First-principles data

When Li2Zn2InGa5As8 (Pmm2) is calculated with DFT-HSE06, the calculated direct band gap is 1.02 eV.

We ran DFT-HSE06 on trigonal NbZnMgLaN4 (#144) and found that its calculated direct band gap is 3.47 eV and its calculated Eg (with SOC) is 3.10 eV.

We ran DFT-HSE06 on monoclinic Bi2In2RbCs5As2 (#8) and found that its calculated direct band gap is 0.95 eV and its calculated Eg (with SOC) is 0.64 eV.

When rhombohedral AlAuSeS (#160) is calculated with DFT-HSE06, the calculated direct band gap is 2.68 eV and the calculated Eg (with SOC) is 1.92 eV.

We ran DFT-HSE06 on monoclinic Sn4O7 (#14) and found that its calculated direct band gap is 1.61 eV.

We ran DFT-r2SCAN on orthorhombic Ga2RuMoSi2 (#22) and found that its calculated direct band gap is 1.28 eV.

Measurements on BeGeN2 (Pmc21) find a band gap of 4.9 eV (powder, diffuse reflectance). We ran DFT-HSE06 on BeGeN2 (P-4m2) and found that its calculated direct band gap is 4.34 eV, its calculated Eg (with SOC) is 4.34 eV, its ρ is 4.98 g/cm3 and its energy relative to competing phases is 5 meV/atom.

We ran DFT-HSE06 on Tl2InTaSe4 (I-42m) and found that its calculated direct band gap is 2.26 eV.

We ran DFT-r2SCAN on orthorhombic BiLuCl6 (#38) and found that its calculated direct band gap is 3.70 eV.

In experiments on HfO2 (phase not stated), the smallest direct gap is 5.9 eV. In experiments on HfO2 (tetragonal, P42/nmc), the density is 10 g/cm³ (high-temperature form). When HfO2 (Pca21) is calculated with DFT-HSE06, the calculated direct band gap is 6.35 eV, the ρ is 10.46 g/cm3 and the energy relative to competing phases is 24 meV/atom.

When orthorhombic Ga2InN3 (#36) is calculated with DFT-HSE06, the calculated direct band gap is 2.21 eV and the calculated Eg (with SOC) is 2.20 eV.

When orthorhombic TaTlSe3 (#62) is calculated with DFT-HSE06, the calculated direct band gap is 0.65 eV.

We ran DFT-HSE06 on tetragonal Ta2InO4F3 (#99) and found that its calculated direct band gap is 3.63 eV.

We ran DFT-HSE06 on rhombohedral Nb2TaLiNa2O6 (#160) and found that its calculated direct band gap is 0.21 eV.

We ran r2SCAN+U on monoclinic Cr3Lu9Sb4O28 (#3) and found that its calculated direct band gap is 2.76 eV.

When ZnMo3Te4 (P1) is calculated with r2SCANh, the calculated direct band gap is 1.17 eV, the calculated Eg (with SOC) is 0.92 eV, the ρ is 7.39 g/cm3 and the energy relative to competing phases is 75 meV/atom.

We ran DFT-HSE06 on orthorhombic Cs3SbTe4 (#62) and found that its calculated direct band gap is 1.52 eV and its calculated Eg (with SOC) is 1.36 eV.

Measurements on GaN (hexagonal, P63mc) find a band gap of 3.4 eV. Measurements on GaN (wurtzite, P63mc) find a density of 6.1 g/cm³ (300 K). We ran r2SCANh on rocksalt GaN (#225) and found that its calculated direct band gap is 4.24 eV, its calculated Eg (with SOC) is 1.95 eV, its ρ is 7.49 g/cm3 and its energy relative to competing phases is 477 meV/atom.

When monoclinic MoAc2SrO6 (#14) is calculated with r2SCAN+U, the calculated direct band gap is 1.69 eV.

We ran r2SCANh on Be2Si2AsP3 (C2) and found that its calculated direct band gap is 1.87 eV, its calculated Eg (with SOC) is 1.71 eV, its ρ is 2.93 g/cm3 and its energy relative to competing phases is 4 meV/atom.

When tetragonal V4CeO12 (#125) is calculated with DFT-HSE06, the calculated direct band gap is 3.06 eV.

We ran HSEsol on monoclinic AlLaN2 (#14) and found that its calculated direct band gap is 3.71 eV, its calculated Eg (with SOC) is 3.55 eV, its ρ is 5.62 g/cm3 and its energy relative to competing phases is 69 meV/atom.

When tetragonal SnMgAg2Te4 (#121) is calculated with DFT-HSE06, the calculated direct band gap is 0.82 eV.

When orthorhombic SnPb2O6 (#58) is calculated with DFT-HSE06, the calculated direct band gap is 1.00 eV, the ρ is 8.78 g/cm3 and the energy relative to competing phases is 16 meV/atom.

When orthorhombic Al4GaAs5 (#36) is calculated with DFT-HSE06, the calculated direct band gap is 2.25 eV, the calculated Eg (with SOC) is 2.06 eV, the ρ is 3.99 g/cm3 and the energy relative to competing phases is 8 meV/atom.

When orthorhombic Mo2HfO8 is calculated with DFT-HSE06, the calculated direct band gap is 4.92 eV.

When trigonal SnHfSe4 (#164) is calculated with HSE06+D3, the calculated direct band gap is 1.70 eV and the ρ is 7.01 g/cm3.

We ran r2SCAN+rVV10 on rhombohedral Cd2Ge2Te3Se (#160) and found that its calculated direct band gap is 1.26 eV.

When orthorhombic VBeYO4 (#62) is calculated with DFT-HSE06, the calculated direct band gap is 3.00 eV and the calculated Eg (with SOC) is 2.99 eV.

When orthorhombic NbTaLi2O4 (#51) is calculated with DFT-HSE06, the calculated direct band gap is 2.51 eV.

When Mg2P2Se6 (P-31c) is calculated with HSE06+D3, the calculated direct band gap is 2.97 eV, the ρ is 4.31 g/cm3 and the energy relative to competing phases is -91 meV/atom.

When TlYO2 (R-3m) is calculated with DFT-HSE06, the calculated direct band gap is 2.43 eV and the calculated Eg (with SOC) is 2.16 eV.